Computed values

Task: estimate the hybrid DFT (HSE06) result for GaIn₅P₃As₃ in Cm, monoclinic.
Answer: calculated widest gap near the Fermi level 0.913 eV and calculated gap between filled and empty levels 0.913 eV

Q: What does r2SCAN+SOC give for a neutral N vacancy in Zr₆CN in P-31c, trigonal (32 atoms per supercell)?
A: The density of states within about 0.4 eV of the Fermi level is 0.852 states/eV per atom.

Q: What does optPBE-vdW give for a neutral Ca-on-Au antisite in CaMg2Au2 in P4/mmm (30-atom cell, from the pure elements) (remark: doubtful: it includes the strain energy of another functional's geometry)?
A: The formation energy is 2.24 eV.

Q: What does mBEEF give for AlCo₂Ge₂ in C2/m, monoclinic?
A: The density of states within about 0.4 eV of the Fermi level is 0.413 states/eV per atom.

Q: What does DFT (LDA) give for an atomically thin sheet of SnHf₃S₈ in P2/m, monoclinic (2 ML)?
A: The electron affinity is 6.12 eV.

Task: estimate the DFT-PBEsol result for MnI₂O₆ in P2₁, monoclinic (remark: not the ground state).
Answer: largest spin moment on one atom 4.307 μB
As measured, MnI2O6 (P21) has an ordered moment of 4.47 μB (for Mn, 1.6 K, neutron powder diffraction).

Task: estimate the DFT (r2SCAN) result for neutral interstitial Li in Pb₇S₂Se₂Te₃ in C2/m, monoclinic (42 atoms per supercell).
Answer: largest shift of a host atom 0.315 Å

Task: estimate the DFT (LDA) result for a neutral S vacancy in BiSO in I4/mmm, tetragonal (relative to the pure elements, supercell of 30 atoms) (remark: doubtful: it includes the strain energy of another functional's geometry).
Answer: formation energy 1.10 eV

Q: What does DFT-PBEsol give for Ta-site Ti in AlTa₄Si in I422, tetragonal (1 out of 16)?
A: The substitution energy is -0.24 eV.

Task: estimate the DFT-PBEsol result for Al₆Co₅Ir in Cmmm, orthorhombic.
Answer: lowest optical phonon at the zone centre (negative if imaginary) 135.0 cm⁻¹

Q: What does DFT-PBEsol give for GaKPo₂ in I4/mcm, tetragonal?
A: The formation energy is -0.48 eV per atom.

Task: estimate the DFT (r2SCAN) result for Al₄Cu₂Ti in R3m, rhombohedral.
Answer: density of states within about 0.4 eV of the Fermi level 0.473 states/eV per atom